rhombohedral Ti2V5C4N3 in R-3m by GGA-PBEsol => minimum eigenvalue of the electron-phonon resistivity tensor ρ_e-ph at 300 K 53.00 uOhm cm, resistivity anisotropy ρ_max/ρ_min 3.30, electron-phonon resistivity at 77 K in the Ziman approximation 3.80 uOhm cm, phonon-limited (1/ρ)(dρ/dT) at T = 300 K 0.478 % per K, electron momentum relaxation time at 300 K (Drude model) 15.0 fs, PBEsol plasma energy 2.18 eV
InGe3Te in R-3m by HSE => calculated direct band gap 0.41 eV, calculated band gap with SOC 0.30 eV
tetragonal Cu9Be4AuSi4B2S20 in I-4 by r²SCAN => mass per unit volume 4.04 g/cm^3, formation energy with respect to competing phases 44 meV/atom, cohesive energy 4.22 eV per atom
ZrSiO4 in I41/amd by PBE0, of the electrons alone, at long wavelengths => optical birefringence 0.055, RI 1.913 [measured: size of the birefringence 0.059 (zircon, at 589 nm), refractive index 1.92 (zircon, at 589 nm, 293 K)]
tetragonal lithium ruthenium phosphide (LiRuP) in P4/nmm by GGA-PBEsol => calculated energy gap 0.00 eV
Pb3As4O9 in R3m, temperature: 300 by Boltzmann equation in the hybrid HSE06 => orientationally averaged κ_ph at T = 300 K from the BTE with HSE06 force constants 1.05 W/(m·K), min. principal κ_L (300 K, BTE, HSE06) 0.97 W/(m·K), κ_ph anisotropy ratio (max/min, 300 K, HSE06-BTE) 1.11, mean frequency-normalised phonon linewidth at 300 K from HSE06 Boltzmann transport 4.15 %, κ_C/(κ_P + κ_C) at 300 K (phonon BTE, HSE06) 18.91 %
cubic Co-Ni compound CoNi in Pm-3m by r²SCAN => max. atomic moment 2.02 μB, J_s 1.43 T, absolute value of the spin polarization at E_F 73 %, min(E_non-FM) − E_FM 56 meV per magnetic atom [measured: Co0.5Ni0.5 (alloy, Fm-3m): saturation moment per atom 1.14 μB; CoNi (alloy, Fm-3m): ordered moment 1.8 μB (for Co, neutron diffuse scattering)]
Ni5SiO8 in C2/m by r²SCAN+U => cell volume per atom 9.7 Å^3/atom